{"formula": "cesium hexafluorozirconate (Cs2ZrF6)", "sg": "P-3m1", "xc": "GGA-PBE", "calculated smallest direct gap [eV]": 7.119}
{"formula": "α-germanium telluride", "xc": "HSE06@PBE", "calculated smallest direct gap [eV]": 0.743}
{"formula": "ScInO3 (scandium indium oxide)", "sg": "R3c", "case": "+2.4% biaxial strain in the (0001) plane", "xc": "PBEsol0", "calculated smallest direct gap [eV]": 4.880}
{"formula": "lithium niobite (LiNbO2)", "sg": "P6_3/mmc", "case": "+3% biaxial strain in the (0001) plane", "xc": "DFT-LDA", "calculated smallest direct gap [eV]": 1.466}
{"formula": "rutile germania", "sg": "P4_2/mnm", "case": "at 15 GPa", "xc": "GGA-PBEsol", "calculated smallest direct gap [eV]": 2.290, "measured": "GeO2 (rutile, P42/mnm) at ambient pressure: band gap 4.68 eV (10 K, optical absorption)"}
{"formula": "NaAgCl2 (sodium silver chloride)", "sg": "P4/mmm", "case": "+0.8% biaxial strain in the (110) plane", "xc": "PBE0@PBE", "calculated smallest direct gap [eV]": 5.540}
{"formula": "YGaAl2N4 (yttrium gallium aluminum nitride)", "sg": "P3m1", "xc": "GGA-PBE", "calculated smallest direct gap [eV]": 2.157}
{"formula": "Li2TaVO6", "sg": "R3", "xc": "HSE", "calculated smallest direct gap [eV]": 3.815}
{"formula": "In3Ga2AlP6", "sg": "P3m1", "xc": "GGA-PBE", "calculated smallest direct gap [eV]": 0.469}
{"formula": "CdHg2Zn5Se8", "sg": "Pm", "case": "on the lattice of CdHg2Zn5S8", "xc": "DFT-LDA", "calculated smallest direct gap [eV]": 0.625}
{"formula": "CdIn2Se4", "sg": "I-42m", "xc": "PBE+D3(BJ)", "calculated smallest direct gap [eV]": 0.736, "measured": "CdIn2Se4 (α, P-42m): smallest direct gap 1.64 eV (optical absorption)"}
{"formula": "ordered W0.5Mo0.5O3", "sg": "P4mm", "case": "+2% biaxial strain in the (001) plane", "xc": "HSE06@PBE", "calculated smallest direct gap [eV]": 1.775}
{"formula": "4H-zinc sulphide", "case": "+1.6% biaxial strain in the (0001) plane", "xc": "GGA-PBEsol", "calculated smallest direct gap [eV]": 1.991, "measured": "unstrained ZnS (4H, P63mc): band gap 3.85 eV"}
{"formula": "ordered WS1.5Se0.5", "sg": "P3m1", "xc": "HSE06@PBE", "calculated smallest direct gap [eV]": 1.904}
{"formula": "ordered AlTe0.5Se0.5", "sg": "R3m", "xc": "rev-vdW-DF2", "calculated smallest direct gap [eV]": 1.104}
{"formula": "W3MoSe8", "sg": "Pmm2", "case": "+2.4% uniaxial strain along [010]", "xc": "DFT-LDA", "calculated smallest direct gap [eV]": 1.051}